Computed values

We ran MACE-MPA-0 (machine-learned potential) on ScInSiGeO7 (P1) and found that its volume is 12.7 Å^3/atom.
When TiYAl2O6 (R32) is calculated with DFT-PBEsol, the volume is 9.7 Å^3/atom.
When Sr2Pd4As2SbP (P4mm) (+2.4% biaxial strain in the (100) plane) is calculated with DFT-PBEsol, the volume is 20.8 Å^3/atom.
When In3GaTe4 (Pm) is calculated with PET-MAD-S 1.6+D3(BJ) (machine-learned potential), the volume is 33.9 Å^3/atom.
We ran DFT-PBE on Hf4AlGa (I422) and found that its volume is 20.2 Å^3/atom.
When Mg14AlSb (P-6m2) is calculated with DFT-PBE, the volume is 22.5 Å^3/atom.
When Ga6P5As (Pmm2) is calculated with PET-OMat-S (machine-learned potential), the volume is 21.3 Å^3/atom.
When MnPtAgGe (F-43m) is calculated with AM05, the volume is 15.2 Å^3/atom.
We ran DFT-PBE on ThCr2Si2-type BaPd2As2 (I4/mmm) (started as I4/mmm) and found that its volume is 22.0 Å^3/atom.
When HfZrAs2P2 (Pm) (ε_[100] = -2.4%, uniaxial) is calculated with DFT-PBE, the volume is 17.7 Å^3/atom.
When W2MoS3Se3 (Cm) (+0.8% biaxial strain in the (001) plane) is calculated with PBE+D3(BJ), the volume is 18.9 Å^3/atom.
As measured, AlSb (F-43m) has a volume of 28.86 Å³/atom (diffraction). When AlSb (F-43m) is calculated with DFT-PBE, the volume is 30.2 Å^3/atom.
We ran DFT-PBE on CsCl-type BeNi and found that its volume is 8.9 Å^3/atom.
When Mn2PtNiSb2 (P-62m) is calculated with DFT-PBEsol, the volume is 16.8 Å^3/atom.
We ran MACE-MPA-0 (machine-learned potential) on Hf5SnN6 (C2/m) (biaxial ε∥ = +2.4%, (010) plane) and found that its volume is 12.4 Å^3/atom.
We ran DFT-PBEsol on Mg4ZnO5 (R-3m) and found that its volume is 9.4 Å^3/atom.
We ran PW91 on HfCo4Al8 (I4/mmm) and found that its volume is 13.8 Å^3/atom.
We ran PBE+D4 on Cd5ZnS3Se3 (P3m1) (biaxial ε∥ = -0.5%, (0001) plane) and found that its volume is 26.0 Å^3/atom.
When Si7C3 (R3m) (biaxial ε∥ = -0.75%, (0001) plane) is calculated with GFN1-xTB (tight binding), the volume is 14.9 Å^3/atom.
We ran DFT-PBEsol on AuMn (Pm-3m) and found that its volume is 15.4 Å^3/atom.
Experimentally, SiO2 (P41212) has a volume of 14.11 Å³/atom (10 K, diffraction). When α-cristobalite SiO2 (P41212) is calculated with r2SCAN+D3(BJ), the volume is 13.6 Å^3/atom.
In experiments on InN (P63mc), the volume is 15.39 Å³/atom (diffraction). When wurtzite InN is calculated with GFN1-xTB (tight binding), the volume is 17.4 Å^3/atom.
We ran DFT-r2SCAN on Mg2Zn3O5 (Imm2) (biaxial ε∥ = -1.5%, (010) plane) and found that its volume is 11.6 Å^3/atom.
When Ca3MgF8 (Cmmm) (biaxial ε∥ = -3%, (010) plane) is calculated with DFT-PBEsol, the volume is 12.0 Å^3/atom.